Computed values

[GGA-PBEsol] scheelite lanthanum niobate, +3% (001) biaxial strain: calculated band gap = 4.05 eV [experiment: unstrained LaNbO4 (monoclinic fergusonite, C2/c): band gap = 4.35 eV (powder, UV-vis diffuse reflectance)]
[HSE] Al2InScN4 (space group P3m1, trigonal), -2.25% (11-20) biaxial strain: calculated band gap = 2.78 eV
[revPBE+D3(BJ)-ATM] ScInN2 (space group P3m1), -3% biaxial strain in the (0001) plane: calculated band gap = 1.52 eV
[r²SCAN+rVV10] Ti2ZrBa3O9 (space group Pmm2, orthorhombic), +3.38% [100]/[010] shear strain (remark: doubtful: the cell may not be fully relaxed): calculated band gap = 2.51 eV
[GGA-PBE] antiperovskite Mn3InC (space group Pm-3m): calculated band gap = 0.00 eV
[GW (G₀W₀@LDA)] zinc blende aluminum phosphide (space group F-43m, cubic): calculated band gap = 2.43 eV [experiment: band gap = 2.45 eV (zincblende, 298 K, indirect)]
[GGA-PBE] HfTi2VSi4 (space group Pmmm): calculated band gap = 0.00 eV
[GGA-PBE] Hf4CN3 (space group C2/m, monoclinic), input structure: variant 2 in space group C2/m: calculated band gap = 0.00 eV